| formula | space group | system | measured | theory | result |
|---|---|---|---|---|---|
| SrHfO3 | Cmcm | +1.5% biaxial strain in the (010) plane | - | optPBE-vdW | E$_{strain}$ 5.268 meV per atom; average in-plane stress (σ$_{xx}$ + σ$_{yy}$)/2 (tensile > 0) 4.203 GPa |
| hexagonal Gd$_2$O$_2$S | P$\bar{3}$m1 | - | formation enthalpy = -1744 kJ/mol (powder, average of compiled experimental values) | DFT-PBEsol | ΔH$_f$ -3.23 eV per atom |
| InGa3As3Sb | P3m1 | - | - | DFT (r2SCAN) | a-axis lattice constant 4.158 angstrom; length of lattice vector c 13.74 angstrom; mass density 5.410 g/cm^3; mean nearest-neighbour distance 2.510 angstrom |
| Sr$_2$Ca$_2$As$_2$S | I4/mmm | - | - | r2SCAN-L | orientationally averaged effective hole mass (harmonic average) 0.455 mₑ |